First-principles data

GaAlSeS (space group P3m1), (0001) plane strained biaxially by -1% by PBEsol+D3(BJ) → calculated band gap 0.93 eV
Y₂TaVO₈ (space group I-4m2) by OFR2 → hole mass (harmonic mean over directions) 6.860 m_e
Ca₂InSbO₆ (space group C2/m) by HSE06 → volume 12.6 Å³ per atom
WPt₃Cu₂ (space group P4/mmm) by EAM (force field) (remark: doubtful: it relaxed to a cell whose proportions differ from the given one's by over 8%) → volume 14.1 Å³ per atom
gallium antimonate (GaSbO₄) (space group P2₁/c) by PBEsol → hole mass (harmonic mean over directions) 1.432 m_e, shear modulus (Hill average) 96.57 GPa, Young's modulus (Hill average) 247.4 GPa, Poisson's ratio (Hill average) 0.281, longitudinal speed of sound in a polycrystal 6.999 km/s
MgHfSe₃ (space group R-3) by PBEsol → hole mass (harmonic mean over directions) 0.347 m_e, shear modulus (Hill average) 28.99 GPa, Young's modulus (Hill average) 75.66 GPa, elastic constant C11 104.4 GPa, elastic constant C12 46.25 GPa
Y₄Au₃Zn (space group P4/mmm) by r2SCAN+SOC → calculated band gap 0.00 eV
ZrTa₂VSi₂ (space group Cm) by LDA (remark: doubtful: it includes the strain energy of another functional's geometry) → formation energy -0.53 eV per atom
Hf₂PtSe₃Te₃ (space group Cm), uniaxial strain ε = -1% along [010] by HSE06+D3(BJ) → calculated smallest direct gap 0.865 eV
Cd₂Zn₂Se₃Te (space group Pm), [001]–[010] shear strain: +2.25% by PET-OMAD-S (machine-learned potential) → lowest optical phonon at the zone centre (negative if imaginary) 32.64 cm⁻¹
KNa₂PO₃S (space group Cm), (001) plane strained biaxially by -0.5% by r2SCAN (remark: without LO-TO splitting) → highest zone-center phonon frequency 1056 cm⁻¹
NaSnAs (space group P63mc) by LDA (remark: doubtful: the gap is so narrow that the bands may be crossed or inverted) → calculated band gap 0.07 eV [measured: band gap 0.65 eV (powder, diffuse reflectance)]
Cd2HgSeTe2 (space group Cm), +1.12% shear strain between [001] and [010] by HSE06 (remark: without LO-TO splitting) → highest zone-center phonon frequency 172 cm⁻¹
KLi₂SbS₄ (space group I-42m) by SevenNet-0 (machine-learned potential) → bulk modulus 21 GPa
ruthenium disulfide (RuS₂) (space group P4₂/mnm) by GAM → lowest optical phonon at the zone centre (negative if imaginary) 32.61 cm⁻¹
In₄Se₃S₃ (space group Cm) by optPBE-vdW → formation energy -0.58 eV per atom
ScAl4Sb4P (space group I-4) by LDA → hole mass (harmonic mean over directions) 0.899 m_e, energy of mixing from ScAl4P5 and ScAl4Sb5 in the I-4 structure 30.07 meV/atom
tetragonal silicon disulfide (space group I-42d), (001) plane strained biaxially by -0.8% by PBEsol → volume 21.5 Å³ per atom [measured: unstrained SiS2 (I-42d): volume 21.34 Å³/atom (diffraction)]
BeHg₃S₂Se₂ (space group Fmm2), (001) plane strained biaxially by +2% by TM → energy relative to the unstrained cell 2.771 meV/atom, mean in-plane stress, positive in tension 0.927 GPa
La₅In (space group P4/mmm) by r2SCAN (remark: without LO-TO splitting) → highest zone-center phonon frequency 108 cm⁻¹
Pd8Ag (space group I4/mmm) by HSE12s → volume 15.2 Å³ per atom
antimony trisulfide (Sb₂S₃) (space group P2₁/c) by rVV10 → calculated smallest direct gap 1.331 eV [measured: Sb2S3 (Pnma): smallest direct gap 1.72 eV (single crystal, direct, optical absorption)]
WNbS₂Se₂ (space group P-6m2) by HSE06+D3(BJ) → density of states within about 0.2 eV of the Fermi level 0.339 states/eV per atom
ZrFe₃Co₂ (space group Imm2) by HSE06 → net magnetic moment 1.97 μB per atom
MgGeN2 (space group R-3m) by LDA → mean electron effective mass 0.39 electron masses
Sr₃Cu₂O₅ (space group Immm) by r2SCAN → formation energy -2.15 eV per atom
Nb10PbSi (space group C2/m) by PBEsol → density of states within about 0.4 eV of the Fermi level 0.898 states/eV per atom
Li₂RbPS₄ (space group I-42m) by TPSSh → calculated band gap 3.41 eV
Ga4BP5 (space group I-4m2) by PBEsol → calculated band gap 0.50 eV
K2TiF6 (space group Fm-3m) by r2SCAN → median energy of the optical transitions 11.88 eV
NaRuPb2O6 (space group R3) by HSE06 (remark: doubtful: it relaxed to a cell whose proportions differ from the given one's by over 8%) → elastic constant C44 30.39 GPa, largest spin moment on one atom 1.729 μB, Poisson's ratio (Hill average) 0.295, longitudinal speed of sound in a polycrystal 4.015 km/s, transverse speed of sound in a polycrystal 2.163 km/s, elastic Debye temperature 298.0 K
In₂AlBP₄ (space group Amm2) by GFN1-xTB (tight binding) → lowest optical phonon at the zone centre (negative if imaginary) 29.69 cm⁻¹